DFT results

Zr2VWMn4 in R-3m was studied in r2SCAN (remark: doubtful: it includes the strain energy of another functional's geometry), where its heat of formation equals 0.11 eV/atom.
Within PBE, NaBiO2 in C2/c is found to have a volume of 16.1 Å³ per atom. In the lab, it shows a volume of 15.60 Å³/atom (diffraction).